AlInB2P4 (space group No. 160) | r2SCAN | lattice parameter a 3.602 Å | lattice constant c 36.42 Å
Ga2Li3 (space group No. 166) | PBEsol | lattice parameter a 4.340 Å | lattice constant c 13.79 Å [expt.: a = 4.367, c = 13.896 Å (Al2Li3 type)]
SnSiO4 (space group No. 65), +1% (001) epitaxial strain, {001} in tetragonal indexing | PBEsol | lattice parameter a 6.338 Å | length of lattice vector b 6.501 Å | lattice constant c 2.938 Å
tetragonal TiPbO3 (space group No. 99) | PBE | lattice parameter a 3.842 Å | lattice constant c 4.760 Å | D_calc 7.163 g cm⁻³ | mean distance to the closest neighbouring atom 1.993 Å | mean interatomic distance between lead and its 4 nearest neighbouring atoms 2.488 Å [expt.: a = 3.9 Å (tetragonal perovskite, ceramic, 300 K, powder XRD), density = 7.97 g/cm³ (tetragonal perovskite)]
Ga5AlPAs5 (space group Pm), Ge substituting for Ga (site 1 of 5), 1 in 10 | PBE | lattice parameter a 7.029 Å | length of lattice vector b 4.058 Å | lattice constant c 9.910 Å | ⟨dNN⟩ (dopant site, 4-fold coordination) 2.521 Å | relative change in mean atomic volume 1.442 %
zinc-blende GaN (space group No. 216), Pb_Ga center, on 1 of 16 sublattice sites | PBE | lattice parameter a 4.606 Å | ⟨dNN⟩ (dopant site, 4-fold coordination) 2.252 Å | relative change in mean atomic volume 3.784 %
MoTiTe4 (space group No. 12) | rev-vdW-DF2 | lattice parameter a 28.13 Å | length of lattice vector b 3.607 Å | lattice constant c 6.352 Å | D_calc 6.915 g cm⁻³ | mean distance to the closest neighbouring atom 2.750 Å | β (conventional cell) 102.8 °
GeSi5 (space group No. 44) | PBEsol | lattice parameter a 3.870 Å | length of lattice vector b 11.60 Å | lattice constant c 5.466 Å | D_calc 2.883 g cm⁻³ | mean distance to the closest neighbouring atom 2.358 Å | shortest distance between non-H atoms 2.351 Å
GaInN2 (space group P3m1) | PBEsol | lattice parameter a 3.354 Å | lattice constant c 5.500 Å
InAlMg2 (space group No. 10) | PBEsol | lattice parameter a 5.153 Å | length of lattice vector b 3.159 Å | lattice constant c 5.546 Å
BiSbSeTe2, freestanding sheet | r2SCAN | lattice parameter a 4.264 Å | length of lattice vector b 22.19 Å | mean distance to the closest neighbouring atom 2.965 Å | out-of-plane distance between the outermost atoms 7.386 Å | mean interatomic distance between antimony and its 3 nearest neighbouring atoms 2.921 Å
Pt (space group I4/mmm), under -1% of biaxial strain in the (001) plane | PBE | lattice parameter a 2.777 Å | lattice constant c 4.026 Å
RuMo (space group No. 187) | PBE | lattice parameter a 2.766 Å | lattice constant c 4.443 Å | D_calc 11.11 g cm⁻³ | mean distance to the closest neighbouring atom 2.736 Å | shortest nearest-neighbor distance 2.736 Å
AuK5As2 (space group No. 194) | PBEsol | lattice parameter a 5.685 Å | lattice constant c 19.16 Å [expt.: a = 5.73, c = 19.216 Å (single crystal, single-crystal X-ray diffraction)]
TiSn2S6 (space group P-3m1), Sb substituting for Ti, 1 in 4 | PBE+D3(BJ) | lattice parameter a 3.616 Å | lattice constant c 17.15 Å | ⟨dNN⟩ (dopant site, 6-fold coordination) 2.582 Å | relative change in mean atomic volume 1.754 %
Mg5Zn2O7 (space group C2/m) | PBE | lattice parameter a 10.01 Å | length of lattice vector b 3.025 Å | lattice constant c 9.064 Å